Simulation summary

Crystal; Space group; System; Functional; Remark; Result; measured
ilmenite-type CoMnO3; -; +1.6% isotropic strain within the (0001) plane; PBEsol; not the ground state; average volume per atom 9.5 A^3/atom; -
AlAsB3N3; Pmm2, #25; -; revPBE+D3(BJ); doubtful; average DOS within approximately ±0.2 eV of the Fermi level 0.108 states/eV per atom; -
ScYAl2O6; R3; -; mBJ; -; calculated bandgap energy 5.92 eV; -
beta-GaS; P6_3/mmc, #194; -2.25% isotropic strain within the (0001) plane; LDA; -; "energy relative to the unstrained structure 10.48 meV per atom; ⟨σ_∥⟩ (tension positive) -3.745 GPa"; -
Al2TiW; Pmmm, #47; shear strain of +4.5% between the [001] and [010] directions; r2SCAN; -; "average nearest-neighbor distance 2.708 Å; shortest Ti–neighbor distance in the first coordination shell 2.731 Å; maximum first-shell Ti–neighbour separation r_max 2.893 Å"; -
CdO3Sn; Pnma, #62; -; PBE; -; average volume per atom 12.9 A^3/atom; -
CoAgAl; I4mm; -; PBE; doubtful; average DOS within approximately ±0.2 eV of the Fermi level 0.490 states/eV per atom; -
NbO8Ti2Zr; I-4m2, #119; -; PBE; -; average volume per atom 12.2 A^3/atom; -
HfSTe; -; 2D form; PBEsol; -; frequency of the lowest Γ-point optical mode (negative values denote imaginary frequencies) 90.66 cm⁻¹; -
Eu3In4Pt4; I-43m, #217; -; PBEsol; -; total magnetic moment per atom 1.89 μB/atom; -
tetragonal MoO6Sr2Zn; -; -; PBEsol; without LO-TO splitting; highest optical phonon frequency at Γ 797 cm⁻¹; -
AlGaIn3P5; Imm2, #44; shear strain of +1.8% between the [100] and [010] directions; r2SCAN; -; "hole effective mass (harmonic mean over directions) 0.238 m_0; energy relative to the unstrained structure 0.660 meV per atom; shear component of the stress tensor 0.498 GPa"; -
Mg2CdCaTe4; Cm; -; PW91; doubtful: it includes the strain energy of another functional's geometry; enthalpy of formation -0.91 eV atom⁻¹; -
MgZnAsF; P3m1; at 6 GPa; r2SCAN+SOC; -; calculated bandgap energy 0.92 eV; -
Ag2CuSn; Pmn21; +6.75% shear strain between [001] and [100]; PBEsol; -; "average DOS within approximately ±0.2 eV of the Fermi level 0.263 states/eV per atom; energy relative to the unstrained structure 8.750 meV per atom; shear component of the stress tensor 2.447 GPa"; -
CdTe3Zn2; P3m1, #156; -; PBE; -; "length of lattice vector a 4.466 Å; cell length c 11.00 Å; theoretical density 5.470 g/cm³; average nearest-neighbor distance 2.703 Å; shortest Cd–neighbor distance in the first coordination shell 2.810 Å; maximum first-shell Cd–neighbour separation r_max 2.847 Å"; -
La3LuO6; R-3, #148; -; SevenNet-0 (machine-learned potential); -; "elastic stiffness constant C44 38.71 GPa; Poisson's ratio (Voigt–Reuss–Hill average) 0.343; polycrystalline longitudinal sound velocity 5.109 km s⁻¹; polycrystalline shear wave velocity 2.498 km s⁻¹; Debye temperature from elastic constants 323.2 K"; -
Ag3Cl4Li; C2/m, #12; -; GFN1-xTB (tight binding); doubtful: it relaxed to a cell whose proportions differ from the given one's by over 8%; average volume per atom 18.9 A^3/atom; -
TaVMoO8; Cm; -1% uniaxial strain along [001]; r2SCAN; -; "length of lattice vector a 19.93 Å; unit cell dimension b 3.739 Å; cell length c 3.918 Å; theoretical density 5.186 g/cm³; average nearest-neighbor distance 1.782 Å; shortest V–neighbor distance in the first coordination shell 1.593 Å"; -
rutile MoO2; P42/mnm; +3.6% uniaxial strain along [001]; PBE; -; "maximum spin magnetic moment on a single atom 1.139 Bohr magnetons; energy relative to the unstrained structure 15.29 meV per atom; uniaxial stress (+ tensile, − compressive) 12.12 GPa"; -
MoReS8Sn2; P3m1, #156; -2% isotropic strain within the (0001) plane; PBE+D3(BJ); -; average volume per atom 18.9 A^3/atom; -
Mg6S3Te2Se; P31m; -; PBE; -; enthalpy of formation -1.18 eV atom⁻¹; -
CaZnO2; P-4m2; -; HSE06@PBE; -; calculated smallest valence-to-conduction band gap at the same k-point 3.542 eV; -
BBe2F2KO3; R32, #155; -; PBEsol; -; calculated bandgap energy 6.16 eV; optical gap 8.43 eV (UV absorption edge)